Task: estimate the HSE06+D3 result for Cl3F (Cmc21).
Answer: atomic volume 29 A^3/atom

Q: What does r²SCAN+rVV10 give for Na2AuCoO4 (Cm)?
A: The formation energy from the elements is -1.2 eV atom⁻¹.

Task: estimate the r²SCAN+D4 result for Na2TeSOF4 (Cm).
Answer: mean high-frequency relative permittivity 2.488 and directionally averaged long-wavelength refractive index 1.577

Task: estimate the PBEsol result for Sn2PbSi5 (P-42m).
Answer: atomic volume 26 A^3/atom

Q: What does PBEsol+DMFT give for Co3RhAs4 (Pm)?
A: The largest screened d-shell local moment in the paramagnetic phase is 0.213 μB, the max. instantaneous d moment is 1.394 μB and the m*/m_band is 1.333.

Q: What does PBEsol give for MgGe2 (R-3m)?
A: The phonon contribution to the basal-plane electrical resistivity at room temperature is 49.68 micro-ohm cm, the ρc (phonon-limited, 300 K) is 24.12 micro-ohm cm, the dimensionless electron–phonon coupling λel-ph is 0.721 and the mean free path le of conduction electrons at room temperature is 5.193 nm.

Q: What does SCAN+rVV10 give for monoclinic As2Te3 (-4.5% axial strain in the [001] direction)?
A: The atomic volume is 28 A^3/atom.
In experiments on unstrained As2Te3 (C2/m), the volume is 28.45 Å³/atom (diffraction).

Task: estimate the HSE06 result for Mg2Si (Fm-3m) (+2% uniaxial strain along [111]).
Answer: atomic volume 21 A^3/atom
In the lab, unstrained Mg2Si (Fm-3m) shows a volume of 21.34 Å³/atom (diffraction).

Q: What does PBEsol give for VNi6Bi (P4/mmm) (-2% biaxial strain in the (001) plane)?
A: The strain energy is 7.919 meV atom⁻¹ and the average in-plane normal stress (+ tensile, − compressive) is -5.616 GPa.

Task: estimate the HSE06 result for WRu3Al2 (P4/mmm).
Answer: C33 437.2 GPa, C44 132.1 GPa, Poisson's ratio (Voigt–Reuss–Hill average) 0.278, polycrystalline P-wave velocity 6.212 km s⁻¹, transverse wave speed cT in a polycrystalline solid 3.447 km s⁻¹ and Debye temperature derived from elastic moduli 477.8 K

Task: estimate the evGW0@r²SCAN result for Sr2Sc2O5 (C2/m) (external pressure of 5 GPa).
Answer: theoretical lowest direct band-gap energy E_dir 5.684 eV

Task: estimate the HSE06 result for ZrTi3N2 (Imma) (at 8 GPa).
Answer: lowest optical phonon frequency at Γ (imaginary shown as negative) 58.60 1/cm

Task: estimate the PBEsol result for Ni3In2Ge (P6/mmm) (-0.8% biaxial strain in the (11-20) plane).
Answer: cell parameter a 4.945 Å, c lattice constant 4.412 Å, density 8.436 g/cc, nearest-neighbor distance averaged over all atoms 2.525 Å, shortest bond length from In to its first coordination sphere 2.630 Å and longest In bond length in the first coordination shell 2.868 Å

Task: estimate the rev-vdW-DF2 result for BaPdInZn2 (I4mm).
Answer: atomic volume 24 A^3/atom

Q: What does HISS give for Sr2Mg3O5 (Immm)?
A: The theoretical Eg is 4.2 eV.

Task: estimate the r2SCAN result for NbWRu6Si4 (I4/mmm) (external pressure of 6 GPa).
Answer: density of states N(E) averaged over approximately EF ± 0.4 eV 0.447 states/eV per atom